Computed values

Within PBE, TiSi$_{2}$O$_{6}$ (No. 21) is found to have a mean atomic volume of 16.0 Å3/atom.
24R-silicon carbide (No. 160) ((0001) in-plane biaxial strain of -3%) was studied in Tersoff (force field), where its mean atomic volume equals 9.8 Å3/atom. In experiments on unstrained SiC (24-layer polytype, R3m), the volume is 10.37 Å³/atom (diffraction).
Within PBEsol, NbTi$_{2}$ZrHfN$_{5}$ (No. 44) is found to have a mean atomic volume of 10.5 Å3/atom.
Within r2SCAN, ordered CdS$_{0.25}$Se$_{0.25}$Te$_{0.5}$ (No. 156) is found to have a mean atomic volume of 31.1 Å3/atom.